triclinic Mg2Zr5O12 in P1, triclinic (nonmagnetic calculation) was studied in PBE, where its formation energy equals -3.23 eV/atom.
hexagonal Hf2CrRe3 in P63/mmc, hexagonal was studied in PBE, where its formation energy equals -0.34 eV/atom.
Within r2SCAN+U, CsZnNiF6 in Imma is found to have a formation energy of -2.46 eV/atom.
hexagonal Sr5Sb3 in P63/mcm, hexagonal was studied in PBE, where its formation energy equals -1.01 eV/atom.
Within r2SCAN, triclinic Cs3RhO3 in P-1, triclinic is found to have a formation energy of -1.22 eV/atom.
Within PBE, cubic Sc2RuSi in Fm-3m, cubic is found to have a formation energy of -0.59 eV/atom.
Within r2SCANh, monoclinic HfO2 in P21/c is found to have a formation energy of -3.83 eV/atom. Experimentally, it has a formation enthalpy of -1144.7 kJ/mol, or -3.9547 eV/atom (monoclinic, 298 K).
tetragonal Mn7Rh3 in I41md, tetragonal was studied in r2SCAN, where its formation energy equals -0.36 eV/atom.
trigonal Nd2O2S in P-3m1, trigonal was studied in r2SCAN, where its formation energy equals -3.39 eV/atom. In experiments on Nd2O2S (P-3m1), the formation enthalpy is -1734 kJ/mol (powder, average of compiled experimental values).
rhombohedral Fr2CdNiF6 in R-3m, rhombohedral was studied in r2SCAN+U, where its formation energy equals -2.64 eV/atom.
Within r2SCAN, orthorhombic KNaPbBr4 in Imma, orthorhombic is found to have a formation energy of -1.50 eV/atom.
LiAuHfTe3 in P21/m was studied in r2SCAN, where its formation energy equals -0.73 eV/atom.